1. As2V3 (P4/m): GGA-PBE largest atomic moment 1.17 μB, magnetisation 0.13 T, size of the spin polarisation at Fermi level 17 %, lead of parallel spins over the best other order 19 meV per magnetic atom
2. rhombohedral BiFeO3 (R3c): r2SCAN+rVV10 largest atomic moment 3.74 μB, magnetisation 0.00 T, lead of parallel spins over the best other order -293 meV per magnetic atom [experiment: ordered moment 3.9 μB (for Fe, give or take 0.2, including the spin that spreads onto neighbouring oxygen, at 5 K, by inelastic neutron scattering, on a single crystal); BiFeO3 (R3c): saturation magnetisation 0.0013 T (298 K, approximate, epitaxial film of an antiferromagnet)]
3. ZnMnS2 (I-42d): r²SCAN largest atomic moment 4.13 μB, magnetisation 0.00 T, lead of parallel spins over the best other order -114 meV per magnetic atom
4. Heusler Co2SnTi: r²SCAN largest atomic moment 1.25 μB, magnetisation 0.42 T, size of the spin polarisation at Fermi level 100 %, lead of parallel spins over the best other order 123 meV per magnetic atom [experiment: ordered moment 1.03 μB (for Co, Moment per Co), saturation moment per atom 0.49 μB]
5. CrO7RuSr3 (I4mm): r²SCAN largest atomic moment 1.98 μB, magnetisation 0.01 T, size of the spin polarisation at Fermi level 95 %, lead of parallel spins over the best other order -64 meV per magnetic atom
6. Fe3LaP (P4/nmm): GGA-PBE largest atomic moment 2.53 μB, magnetisation 0.00 T, size of the spin polarisation at Fermi level 0.0 %, lead of parallel spins over the best other order -1.2 meV per magnetic atom
7. CaLaFeH5 (Imm2): r²SCAN largest atomic moment 0.33 μB, magnetisation 0.00 T, lead of parallel spins over the best other order -10 meV per magnetic atom
8. serrabrancaite (MnPO4·H2O): r²SCAN largest atomic moment 3.26 μB, magnetisation 0.00 T, lead of parallel spins over the best other order -13 meV per magnetic atom